First-principles data

At the r2SCAN level, tetragonal AgCuMgSnTe4 (space group I-4, #82) (-2% uniaxial strain along [001]) shows an E_strain of 1.107 meV per atom and a longitudinal stress in uniaxial tension (+) or compression (−) of -0.548 GPa. At the MS0 level, hexagonal Zr2GaC (space group P63/mmc, #194) shows a ΔHf of -0.79 eV atom⁻¹. At the r2SCAN level, tetragonal SrCa2SnO (space group P4/mmm, #123) shows a wavenumber of the lowest-lying optical phonon at the Brillouin zone centre (negative if imaginary) of 91.09 cm⁻¹. According to r2SCAN, monoclinic Ga3AlPSb3 (space group Cm, #8) has a calculated min. direct gap of 0.418 eV. At the SevenNet-l3i5 (machine-learned potential) level, tetragonal Sc2ZrGa (space group P4/mmm, #123) shows a bulk elastic modulus of 56 GPa. According to SevenNet-0 (machine-learned potential), bromellite (beryllium oxide) (+1.2% uniaxial strain along [1-100]) has an average volume per atom of 7.1 Å^3/atom. In the lab, unstrained BeO (P63mc) shows a volume of 6.90 Å³/atom (diffraction). At the HSE06 level, tetragonal RuRh3 (space group P4/mmm, #123) shows a DOS near EF (about ±0.2 eV) of 0.885 states/eV per atom and a ⟨vF⟩ of 6.536 10⁵ m/s. According to PBEsol, monoclinic sodium ozonide (NaO3) (space group P21, #4) (at 10 GPa) (remark: without LO-TO splitting) has a maximum zone-center phonon frequency (no LO-TO splitting) of 1087 cm⁻¹.